beta′-AgZn (Pm-3m), -0.5% uniaxial strain along [111] by PET-OMAD-S (machine-learned potential) -> volume 15.1 Å³/atom; vs measured: unstrained AgZn (Pm-3m): volume 15.72 Å³/atom (diffraction)
monoclinic SrBi2Cr2O7 (C2) by PBE+U -> lattice constant a 11.01 Å, lattice constant b 5.392 Å, lattice constant c 7.796 Å, β of the conventional cell 126.3 °
rhombohedral Ba2N (R-3m) by r²SCAN+D3(BJ) (remark: doubtful) -> lattice constant a 3.982 Å; vs measured: a = 4.029, c = 22.425 Å (293 K)
monoclinic Li2N2S3O3 (C2), -1% uniaxial strain along [100] by DFT-LDA -> lattice constant a 9.116 Å, lattice constant b 5.125 Å, lattice constant c 6.196 Å, density 2.472 g/cm³, mean distance to the nearest neighbour 1.530 Å, shortest distance from Li to its first shell of neighbours 1.992 Å